Computed values

Q: What does r²SCAN+D3 give for HgC2H6 (Pnnm, orthorhombic)?
A: The calculated bandgap energy is 4.4 eV.

Task: estimate the HSEsol result for Ba2PCl (R-3m, rhombohedral).
Answer: calculated bandgap energy 1.8 eV

Task: estimate the r²SCAN+U result for ReMnBr6 (P-62m, hexagonal).
Answer: calculated bandgap energy 0.9 eV

Q: What does HSE06 give for AlMgTlF6 (F-43m, cubic)?
A: The calculated bandgap energy is 6.2 eV.

Q: What does r²SCAN+rVV10 give for LuAgS2 (R-3m)?
A: The calculated bandgap energy is 2.4 eV.

Q: What does r²SCAN+rVV10 give for NbOBrF2 (Pc, monoclinic)?
A: The calculated bandgap energy is 1.6 eV.

As measured, NbCrSr2O6 (Fm-3m) has a band gap of 2.36 eV (diffuse reflectance).
Q: What does HSE06 give for NbCrSr2O6 (I4/m, tetragonal)?
A: The calculated bandgap energy is 3.3 eV.

Q: What does HSE06 give for Sb6Te7Se2 (P-3m1, trigonal)?
A: The calculated bandgap energy is 0.0 eV.

Task: estimate the HSE06 result for Al2BO3F3 (R32, rhombohedral).
Answer: calculated bandgap energy 7.0 eV

Q: What does r2SCAN give for Al2La2Sr3O9 (I4/mmm, tetragonal)?
A: The calculated bandgap energy is 3.2 eV.

Task: estimate the DD-r²SCANH with spin-orbit coupling result for Pb2Na2S3 (I213, cubic).
Answer: calculated bandgap energy 1.4 eV

Q: What does HSE06 give for K2SiP2 (Ibam)?
A: The calculated bandgap energy is 2.0 eV.